First-principles data

In3Ga4PAs6 (Cm, #8) | PBEsol+D3 (remark: doubtful: it includes the strain energy of another functional's geometry) | formation energy: -0.26 eV per atom
CuAg3Au3In5 (P3m1, #156) | DFT-PBEsol | volume: 21.1 Å³ per atom
Ca3MgZn2N2P2 (Pm, #6) | DFT-PBEsol | formation energy: -0.82 eV per atom
Ca2Pt2Hg (Immm, #71) | r²SCAN+SOC | formation energy: -0.87 eV per atom
NbTaW4CN5 (Pm, #6) | DFT-PBEsol | density of states within about 0.4 eV of the Fermi level: 0.358 states/eV per atom
Sr3MgFe2O9 (P-3m1, #164), -1.5% biaxial strain in the (0001) plane | DFT-r2SCAN | mean electron effective mass: 0.60 electron masses
Nb2Mo2AgCu3 (P4mm, #99), +1.6% biaxial strain in the (001) plane | AM05 | density of states within about 0.2 eV of the Fermi level: 0.778 states/eV per atom
Pb4CdS4Te (I4/m), -0.5% uniaxial strain along [100] | DFT-PBEsol | calculated smallest direct gap: 0.751 eV
ZnOsPd6 (P4/mmm, #123) | optPBE-vdW | volume: 15.1 Å³ per atom
Ca2ScAgS4 (P2/m, #10), +1.2% uniaxial strain along [100] | MACE-MPA-0 (machine-learned potential) | energy relative to the unstrained cell: 0.740 meV/atom | uniaxial stress, positive in tension: 0.930 GPa
Cd7HgSeTe7 (Pmm2, #25) | DFT-PBEsol (remark: doubtful: the gap is so narrow that the bands may be inverted) | hole mass (harmonic mean over directions): 0.078 m_e
trirutile-type MgTa2O6, -1.5% biaxial strain in the (001) plane | HSE06+BSE | binding energy of the lowest direct exciton: 0.467 eV | refractive index at 589 nm with excitons: 2.321 [measured: unstrained MgTa2O6 (P42/mnm): refractive index = 2.18 (along c, direct focusing in a polarizing microscope)]
TiSn3SSe7 (Pm, #6), -2.4% biaxial strain in the (001) plane | r²SCAN+rVV10 | density of states within about 0.4 eV of the Fermi level: 0.233 states/eV per atom | energy relative to the unstrained cell: 11.75 meV/atom | mean in-plane stress, positive in tension: -3.306 GPa
MnAu4Zn3 (I4/mmm, #139) | MACE-MPA-0 (machine-learned potential) | lowest optical phonon at the zone centre (negative if imaginary): 49.29 cm⁻¹
CdSn3S3Te (R3m, #160), on the lattice of CdZn3S3Te | N12 | density of states within about 0.2 eV of the Fermi level: 0.521 states/eV per atom
Ca3Au2Zn2Sb4 (P-3m1, #164) | DFT (LDA) (remark: doubtful: it includes the strain energy of another functional's geometry) | formation energy: -0.64 eV per atom
La2CoPtC (P4/mmm) | MACE-MPA-0 (machine-learned potential) | shear modulus (Hill average): 28.79 GPa | Young's modulus (Hill average): 79.01 GPa | elastic constant C11: 166.3 GPa | elastic constant C12: 72.33 GPa | elastic constant C13: 49.12 GPa | elastic constant C33: 261.5 GPa
Mg2CdCl6 (C2/m, #12) | rev-vdW-DF2 | formation energy: -1.78 eV per atom
ordered NaSi0.75Ge0.25 (Pmm2, #25), on the lattice of Na4Ga3Ge | MS0 | calculated band gap: 0.00 eV
NaCu2VS4 (P-42m), on the lattice of NaCu2VSe4 | DFT-r2SCAN | mean electron effective mass: 2.84 electron masses
PmPo (Fm-3m, #225) | vdW-DF (remark: without LO-TO splitting) | highest zone-center phonon frequency: 114 cm⁻¹
Sb6AlN3As4 (R3m, #160) | DFT-HSE06 | density of states within about 0.4 eV of the Fermi level: 0.158 states/eV per atom
B2PSb (I-42d, #122) | DFT-PBEsol | elastic constant C33: 252.3 GPa | elastic constant C44: 141.9 GPa | Poisson's ratio (Hill average): 0.161 | Vickers hardness (empirical estimate): 17.89 GPa | longitudinal speed of sound in a polycrystal: 7.625 km/s | transverse speed of sound in a polycrystal: 4.845 km/s
Mg2Hg2SSe3 (R3m, #160), +0.75% uniaxial strain along [1-100] | DFT-PBEsol | energy relative to the unstrained cell: 0.187 meV/atom | uniaxial stress, positive in tension: 0.309 GPa
Ti3GeO (Pm-3m, #221) | DFT-PBEsol (remark: without LO-TO splitting) | highest zone-center phonon frequency: 620 cm⁻¹
CrPd9Ag2 (P4/mmm, #123), no spin | MVS | calculated band gap: 0.00 eV
Sn4Ge10SiC (P1, #1), -2.25% biaxial strain in the (001) plane, other dimensions held | GFN1-xTB (tight binding) | energy relative to the unstrained cell: 4.921 meV/atom | mean in-plane stress, positive in tension: -1.345 GPa
K2HgSnSe4 (I-42m) | DFT-HSE06 | formation energy: -0.83 eV per atom
Sc4LiCu2Zn (R-3m, #166) | rMS-RPBEl | density of states within about 0.2 eV of the Fermi level: 0.833 states/eV per atom
Co3Cu (Pmmn, #59) | DFT-PBEsol | volume: 10.6 Å³ per atom
MnNiAl2 (P4/mmm, #123) | DFT-PBEsol | lowest optical phonon at the zone centre (negative if imaginary): 184.3 cm⁻¹
GeTe2 (P41212, #92) | DFT-PBEsol (remark: doubtful: the gap is so narrow that the bands may be crossed or inverted) | calculated band gap: 0.08 eV [measured: GeTe2 (phase not stated): optical gap = 0.82 eV (film, annealed at 100 °C, partly crystallised, Tauc plot)]